Computed values

crystal & space group & measured & functional & volume [Å³/atom] \\
\hline
HfMoN$_{2}$ & P$\bar{6}$m2 & - & PBE & 11 \\
Sc$_{2}$Te$_{3}$ & C2/c & Sc2Te3 (Fddd): volume = 29.41 Å³/atom (298 K, diffraction) & PBEsol & 25 \\